Q: What does r2SCAN meta-GGA give for the (100) surface of Sc2As (space group P4/nmm) (11.8 Å film)?
A: The average nearest-neighbor distance ⟨dNN⟩ is 2.762 Å, the vertical distance between the film's topmost and bottommost nuclei is 10.57 Å and the shortest interatomic distance is 2.694 Å.

As measured, Ni0.5Pt0.5 (alloy, Fm-3m) has a saturation moment per atom of 0.22 μB (average moment per atom).
Task: estimate the r2SCAN meta-GGA result for Ni1 Pt1 (space group P3m1).
Answer: total magnetic moment per atom 0.58 μ_B/atom

Q: What does r2SCAN meta-GGA give for Ge8 Si5 Sn3 (space group R3m)?
A: The a-axis lattice constant is 4.071 Å and the lattice constant c is 80.14 Å.

Task: estimate the GAM result for the point defect Co_{Fe} in C1 Fe1 Y2 Zn1 (space group P4/mmm) (substitution level 1/6) (remark: doubtful: it includes the strain energy of another functional's geometry).
Answer: substitution energy -0.54 eV